Calculated properties

compound & symmetry & case & theory & remark & E_vac − E_F [eV] & measured \\
\hline
Ga3 Pt2 & - & (0001) film, ~10 Å thick, outermost Ga replaced by In & r2SCAN & - & 3.75 & - \\
2H-tantalum(IV) sulfide & - & sheet, thickness of 3 layers & r2SCAN & - & 6.09 & TaS2 (P63/mmc): work function = 5.6 eV \\
CsCl-type AgY (110) surface & - & d_slab = 10.1 Å & PBEsol & - & 3.36 & - \\
N2 Sc1 Y1 (110) surface & P4/mmm, no. 123 & d_slab = 11.7 Å & LDA & - & 3.60 & - \\
Pd2 Pt3 (100) surface & C2/m, no. 12 & d_slab = 12.0 Å & vdW-DF-C09 & - & 5.30 & - \\
zirconium monocarbide (ZrC) & - & (110) film, ~8 Å thick, outermost Zr replaced by Ti & r2SCAN+SOC & - & 4.14 & - \\
B2 CuZn (110) surface & - & d_slab = 14.7 Å & PBEsol+D3(BJ) & - & 4.73 & - \\
copper(II) oxide (CuO) & P42/mmc, no. 131 & (101) slab, d_slab = 7.6 Å & r2SCAN & - & 5.45 & CuO (C2/c): work function = 5.34 eV (photoemission) \\
Li2Ag5 & C2/m & (100) surface, 9.6 Å film & PBE & - & 3.79 & - \\
gadolinium mononitride (GdN) & - & (001) film, ≈10-Å-thick layer & PBE & - & 2.64 & - \\
FeB4 & Pnnm & (010) surface, 7.9 Å film & r2SCAN & doubtful & 5.71 & - \\
Hf1 S2 Se2 Sn1 & P2/m, no. 10 & sheet, 1 monolayer & r2SCAN+rVV10 & - & 6.19 & - \\